Computed values

Task: estimate the r2SCAN result for monoclinic Cd8Se3Te5 (No. 6) (ordered, space group Pm, 46% unlike pairs).
Answer: lattice parameter along the a axis 7.838 angstrom, cell length b 4.530 angstrom, c 15.01 angstrom, crystallographic density D_x 5.615 g/cm³, average nearest-neighbor distance 2.726 angstrom and interaxial angle β in the conventional cell 100.1 degrees

Task: estimate the LDA result for trigonal Cd2HgS2Se (No. 156).
Answer: heat of formation -0.50 eV per atom

Task: estimate the AM05 result for trigonal ZnSiN2 (No. 156) (+1.2% isotropic strain within the (0001) plane).
Answer: calculated E_g 0.63 eV

Task: estimate the rigid-ion Morse (force field) result for trigonal BaSc2Si2O8 (No. 165) (remark: doubtful: it relaxed to a cell whose proportions differ from the given one's by over 8%).
Answer: B_0 61 GPa

Q: What does PBEsol give for ScBa2NbO6 (P4/mmm) (remark: without LO-TO splitting)?
A: The highest optical phonon frequency at Γ is 731 cm^-1.

Task: estimate the PBE result for Ta2NbGe6 (C222).
Answer: cell volume per atom 16.4 A^3/atom

Task: estimate the MACE-MPA-0 (machine-learned potential) result for orthorhombic AuCuSn2 (No. 44) (uniaxial strain ε = -0.5% along [010]).
Answer: E(ε) − E(0) 0.162 meV per atom and uniaxial stress (tension positive) -0.480 GPa

Q: What does PBEsol give for GaAlP2 (P3m1) (on the lattice of GaAlAs2)?
A: The lowest zone-center optical phonon frequency (negative if imaginary) is 99.66 cm^-1.

Q: What does r2SCAN give for TaCo2 (I4/mmm) (at 9 GPa)?
A: The calculated E_g is 0.00 eV.

Task: estimate the rVV10 result for orthorhombic Ba2BiTaO6 (No. 25) (remark: without LO-TO splitting).
Answer: highest optical phonon frequency at Γ 749 cm^-1

Task: estimate the GW (G₀W₀@PBEsol) result for B6N5P (R3).
Answer: calculated minimum vertical band gap 5.235 eV

Task: estimate the MACE-MPA-0 (machine-learned potential) result for orthorhombic SrPb2Zr3O9 (No. 38).
Answer: heat of formation -2.85 eV per atom

Q: What does PBE give for Hf (Fm-3m)?
A: The cell volume per atom is 22.6 A^3/atom.
Experimentally, Hf (P63/mmc) has a volume of 22.35 Å³/atom (diffraction).

Q: What does PBE+D3 give for monoclinic Ga8Te3Se3S2 (No. 8)?
A: The directionally averaged hole effective mass (harmonic mean) is 0.214 m0.

Task: estimate the PBE result for SrPbTi2O6 (Pmm2).
Answer: directionally averaged hole effective mass (harmonic mean) 0.935 m0

Task: estimate the PBE result for monoclinic HfTiCr2N4 (No. 10).
Answer: density of states within about 0.2 eV of the Fermi energy 0.241 states/eV per atom, electron spin polarization in an energy window around E_F -74.71 % and max. atomic spin moment m_s 2.166 μB